First-principles data

HSE06 hybrid DFT gives cubic CaHfPb2O6 in F-43m a calculated bandgap energy of 4.26 eV.
WC gives Ta4InSnC2 in P-6m2 a DOS within ~0.2 eV of EF of 0.439 states/eV per atom.
HSE06 hybrid DFT gives hexagonal RbAlPH in P6_3mc a stiffness matrix element C33 of 58.98 GPa, a stiffness matrix element C44 of 24.97 GPa, a ν (Hill average) of 0.231, an aggregate compressional wave velocity VP of 5.304 km/s, a S-wave velocity of the polycrystalline material of 3.139 km/s and a ΘD (elastic) of 370.9 K.
r2SCAN meta-GGA gives tetragonal Fe5Pb2Ge in I4/mmm a net magnetization of 1.59 μB per atom.
PET-OMat-S (machine-learned potential) predicts that CeYNi2Bi2 in P-4m2 has a cell volume per atom of 23.4 A^3/atom.
r2SCAN meta-GGA predicts that tetragonal TaW6Ru in P4/mmm has a bulk modulus K of 303 GPa.
MGGAC predicts that rhombohedral C3H12AlN in R3m (remark: doubtful) has a hole conductivity effective mass (directional harmonic mean) of 4.008 m0.
r2SCAN meta-GGA predicts that KCoF3 in P4/mmm (+1.5% uniaxial strain along [001], other dimensions held) has a DOS within ~0.4 eV of EF of 0.694 states/eV per atom, a largest single-site spin moment (m_max) of 2.734 Bohr magnetons, an E_strained − E_unstrained of 0.836 meV/atom and a uniaxial tensile stress (negative in compression) of 2.331 GPa. In the lab, unstrained KCoF3 (P4/mmm) shows an ordered moment of 3.33 μB (powder, for Co, neutron diffraction).
DFT (PBEsol) gives hexagonal SrO in P6_3/mmc (+1% (11-20) biaxial strain) (remark: doubtful) an electron effective mass m* of 0.69 m0. Measurements on unstrained SrO (Fm-3m) find an electron mass of 0.77 m_e (polaron, Hall mobility).
rigid-ion Morse (force field) predicts that orthorhombic Ba2SrZr3O9 in Pmm2 (remark: doubtful) has a modulus of rigidity (Hill average) of 102.4 GPa, a Young's modulus E in the Hill approximation of 258.4 GPa, a ν (Hill average) of 0.262, an aggregate compressional wave velocity VP of 7.335 km/s, a S-wave velocity of the polycrystalline material of 4.168 km/s and a ΘD (elastic) of 563.9 K.
HLE17 predicts that rhombohedral As2S2Se in R3m (+1% equibiaxial strain in (0001), other strain components zero) has a hole conductivity effective mass (directional harmonic mean) of 0.664 m0.
HSE06 hybrid DFT gives rhombohedral NaScTe2 in R-3m a calculated Eg^dir of 2.159 eV and a hole conductivity effective mass (directional harmonic mean) of 0.294 m0.
r2SCAN meta-GGA gives orthorhombic Fr4CuBr3 in Cmmm an onset energy of strong light absorption (abs. coeff. 10/μm) of 2.677 eV, a reflectivity at 589 nm of 11.03 %, a refractive index n (λ = 589 nm) of 1.995, an extinction coefficient k at 589 nm of 0.000, a refractive index n (λ = 193 nm) of 1.768 and an extinction coefficient k at 193 nm of 0.457.
rVV10 predicts that tetragonal GeS2 in P4_2/nmc (+2% uniaxial strain parallel to [001]) has a cell volume per atom of 23.0 A^3/atom. Experiment gives unstrained GeS2 (I-42d) a volume of 22.88 Å³/atom (diffraction).
r2SCAN+D3(BJ) predicts that monoclinic C22H18N2O2S4 in P2_1/c has a lowest ω_opt(Γ) (< 0 if imaginary) of 24.95 cm⁻¹.
r2SCAN+rVV10 predicts that W2V2STe7 in P3m1 (+2% biaxial strain in the (0001) plane, other dimensions held) has a DOS within ~0.4 eV of EF of 0.235 states/eV per atom, a spin polarization P close to the Fermi level of 25.72 %, a largest single-site spin moment (m_max) of 1.267 Bohr magnetons, an E_strained − E_unstrained of 8.931 meV/atom and an average in-plane normal stress (+ tensile, − compressive) of 2.831 GPa.
DFT (PBEsol) gives cubic CaMgYTaO6 in F-43m an E_form of -2.97 eV/atom.
HSE06 hybrid DFT gives PbSn5Te6 in C2/m (remark: doubtful) an electron effective mass m* of 0.12 m0.
MACE-MPA-0 (machine-learned potential) predicts that KSc2NbO6 in R3 has an E_form of -3.06 eV/atom.
PET-OMat-S (machine-learned potential) gives cubic Sn3CdS4 in P-43m (remark: without LO-TO splitting) a highest-frequency Γ mode without LO–TO splitting of 244 cm⁻¹.
HSE06 hybrid DFT predicts that monoclinic Al2InGa5As7Sb in Pm (+1% uniaxial strain parallel to [001]) (remark: doubtful: the result may owe much to the strain of another method's geometry) has a calculated bandgap energy of 0.30 eV.
r2SCAN meta-GGA predicts that orthorhombic Mg3STe2 in Imm2 has an E_form of -1.23 eV/atom.
optB88-vdW gives Sr4Li4AsPBi2 in P-6m2 (remark: doubtful: it includes the strain energy of another functional's geometry) an E_form of -1.03 eV/atom.
DFT-LDA gives monoclinic RePtS2Se2 in Pm (remark: doubtful: it includes the strain energy of another functional's geometry) an E_form of -0.27 eV/atom.